| compound | space group | system | theory | calculated band gap [eV] | expt. |
|---|---|---|---|---|---|
| Mg$_2$CaBN$_3$ | No. 194 | - | SOGGA | 0.0 | - |
| YZrP$_2$ | No. 166 | - | DFT-HSE06 | 0.0 | - |
| Li2Po | Fm-3m | - | DFT-HSE06 | 2.7 | - |
| Zn$_2$Ge$_2$P$_2$SbAs | No. 1 | (001) in-plane biaxial strain of +2.4%, no out-of-plane cell relaxation | DFT-HSE06 | 0.9 | - |
| 3C-SiC | No. 216 | -0.5% isotropic strain within the (111) plane | DFT-PBEsol | 1.2 | unstrained SiC (cubic, F-43m): band gap 2.42 eV |
| HfFe4Pd | F-43m | - | DFT-HSE06 | 0.0 | - |
| HgTe | F-43m | +3% uniaxial strain along [111], other dimensions held | rSCAN | 0.0 | unstrained HgTe (F-43m): band gap 0 eV (a semimetal, at an unstated temperature) |
| Zr6Zn4InSn | I4/mmm | - | SOGGA | 0.0 | - |
| ordered InP$_{0.75}$As$_{0.25}$ | No. 215 | using the In$_4$P$_3$Sb cell parameters | TASK | 1.1 | - |
| low-pressure Mg$_3$BN$_3$ | - | +1% isotropic strain within the (11$\bar{2}$0) plane | DFT-HSE06 | 2.6 | - |
| Rb$_2$TeCl$_2$Br$_4$ | No. 87 | - | DFT-r2SCAN | 2.3 | - |
| BaMg$_3$ | No. 194 | using the CaMg$_3$ cell parameters | N12-SX | 0.0 | - |